ScTi$_3$N$_4$(201) surface [Cmmm] | RPBE | RPBE ΔE$_{ads}$(*H): 0.37 eV
LiMnP$_3$O$_9$ [P$\bar{6}$c2] | r2SCAN+U | net magnetic moment μ: 0.00 μB/atom
MoIn$_{32}$Sn$_{15}$Te$_{16}$ [P$\bar{4}$] | r2SCAN+rVV10 | maximum atomic magnetic moment μ$_{max}$: 2.18 μB | magnetic polarization J: 0.00 T | lowest energy among non-FM spin configurations, referenced to FM: -8 meV per magnetic atom
SrCaNi [P2$_1$/m] | r2SCAN+rVV10 | density ρ: 3.23 g/cm³ | energy above the convex hull of competing phases: 44 meV atom⁻¹ | E$_{coh}$: 3.04 eV per atom | N(E$_F$): 0.70 per eV per atom
Li$_2$FeO$_2$ [C2/m] | r2SCAN+U | elastic shear modulus: 65 GPa | Young's modulus E: 162 GPa
Co$_2$GeAs$_3$ [Pm] | r2SCAN | density ρ: 7.56 g/cm³ | energy above the convex hull of competing phases: 31 meV atom⁻¹ | E$_{coh}$: 3.84 eV per atom | N(E$_F$): 0.11 per eV per atom
MgSnF$_6$ [R$\bar{3}$] | rev-vdW-DF2 | net magnetic moment μ: 0.00 μB/atom
monoclinic Cu$_2$SiS$_3$ | r2SCAN | net magnetic moment μ: 0.00 μB/atom
Hf2 N5 Sc1 Sr1 Y1 [No. 186] | r2SCAN | net magnetic moment μ: 0.00 μB/atom
CuSbS$_2$ [P3m1] | r2SCAN | formation energy per atom: -0.23 eV per atom [observed: CuSbS2 (Pnma): formation enthalpy -126.9 kJ/mol (powder, 298 K, EMF with a Cu+ solid electrolyte)]
MnFeOs$_2$ [Ama2] | r2SCAN | formation energy per atom: 0.03 eV per atom
B3ON2F [Pnnm] | r2SCAN+rVV10 | atomic volume: 9.4 Å^3/atom
HfZr$_2$O$_6$ [Pbca] | HSE06 | calculated smallest direct gap: 5.26 eV
Eu$_3$(BO$_3$)$_2$ [C2/c] | r2SCAN | density ρ: 6.43 g/cm³ | energy above the convex hull of competing phases: 4 meV atom⁻¹ | E$_{coh}$: 6.32 eV per atom [observed: Eu3(BO3)2 (rhombohedral, R-3c): density 6.31 g/cm³ (single crystal)]
ThHfO$_4$ [C2/c] | HSE06 | calculated smallest direct gap: 6.53 eV | calculated E$_g$^SOC: 6.38 eV
Hf15MoGe16 [Cm] | r2SCAN (remark: the magnetic order is undecided) | maximum atomic magnetic moment μ$_{max}$: 0.35 μB | magnetic polarization J: 0.01 T | magnitude of the spin polarisation of the Fermi-level density of states: 3 % | lowest energy among non-FM spin configurations, referenced to FM: 0.0 meV per magnetic atom